DFT results

crystal; symmetry; case; functional; remark; maximum zone-center phonon frequency (no LO-TO splitting) [cm^-1]; experimental value
Ga2Zn2O5; R3m; (10-10) biaxial strain, ε = -3%; HSE06; without LO-TO splitting; 693; -
RhV; Cmmm; -; HSE06; without LO-TO splitting; 367; -
Au6As2O6SeS; R3; -; r2SCAN; without LO-TO splitting; 1079; -
ordered Ga0.4Al0.6N; Imm2; -; PBEsol; without LO-TO splitting; 762; -
Ni2ZnCa2; Immm; (100) plane strained biaxially by +1.6%, remaining dimensions unchanged; r2SCAN; without LO-TO splitting; 212; -
ordered Cs0.5Rb0.5CdBi; P4mm; keeping the CsRbMg2Bi2 lattice; MACE-MPA-0 (machine-learned potential); without LO-TO splitting; 104; -
SnHfS2Se2; P3m1; on the lattice of SnPtS2Se2; r2SCAN+rVV10; without LO-TO splitting; 347; -
Fe2CaSi2; I4/mmm; uniaxially strained by -1% along [100]; HSE06; "doubtful; without LO-TO splitting"; 361; -
Ag2BaGeCl6; R3; -; PBEsol; without LO-TO splitting; 231; -
InAg3Au2; P-6m2; -; SevenNet-l3i5 (machine-learned potential); without LO-TO splitting; 155; -
AuGeAs2; C2/m; (100) plane strained biaxially by +3%, remaining dimensions unchanged; MACE-MPA-0 (machine-learned potential); without LO-TO splitting; 214; -
SnPb3Se4; R-3m; (0001) biaxial strain, ε = -3%; r2SCAN; without LO-TO splitting; 164; -
Pd2Si; Fm-3m; -; rev-vdW-DF2; without LO-TO splitting; 316; -
Al3AsSb2; P3m1; -; PET-OMat-S (machine-learned potential); without LO-TO splitting; 347; -
L12 Pt3Zn; -; keeping the MnPt3 lattice; r2SCAN; without LO-TO splitting; 188; -
Hg3Cd4S6Se; R3m; -; r2SCAN; without LO-TO splitting; 292; -
Ag3Sb; Pmmn; (010) biaxial strain, ε = +1.5%; r2SCAN; without LO-TO splitting; 139; -
ThCaBr6; C2/m; -; rVV10; without LO-TO splitting; 218; -
Ga3Au3S3Te2Se; P31m; -; r2SCAN+D3(BJ); without LO-TO splitting; 316; -
MnK2Cl4Br2; I4/mmm; (001) biaxial strain, ε = +2.4%; HSE06; without LO-TO splitting; 355; -
rhombohedral Sb2Te3; R-3m; +1.2% shear strain between [11-20] and [0001]; LDA; without LO-TO splitting; 168; unstrained Sb2Te3 (rhombohedral, R-3m): highest zone-centre phonon = 165 cm⁻¹ (Raman spectroscopy)
K2PbSnSb2; P3m1; -; PET-OMat-S (machine-learned potential); without LO-TO splitting; 166; -
Ag3TaS2Te2; C2; -; PBEsol; without LO-TO splitting; 394; -
InTlNa2Br4; P2/m; under uniaxial strain of +3% in the [100] direction, other dimensions fixed; HSE06; without LO-TO splitting; 136; -
ordered Ba0.5Ca0.5InAlTe4; P422; (001) biaxial strain, ε = -1%; r2SCAN; without LO-TO splitting; 324; -
AlCu2Ni; F-43m; -; HSE06; without LO-TO splitting; 300; -
CdCa2O3; P-3m1; keeping the Ca2MgO3 lattice; PBEsol; without LO-TO splitting; 549; -
AuPt5; P4/mmm; -; EAM (force field); without LO-TO splitting; 147; -
ordered ZrW0.5Mo1.5N3; P312; -; PBEsol; without LO-TO splitting; 608; -
ordered Ge0.5Si0.5C; R3m; uniaxially strained by +1% along [0001]; r2SCAN; without LO-TO splitting; 885; -
TaLaCa2O6; R-3; keeping the Sr2LaTaO6 lattice; PBEsol; without LO-TO splitting; 712; -
ordered Cd0.5Hg0.5S0.25Se0.75; P3m1; -; PBEsol; without LO-TO splitting; 265; -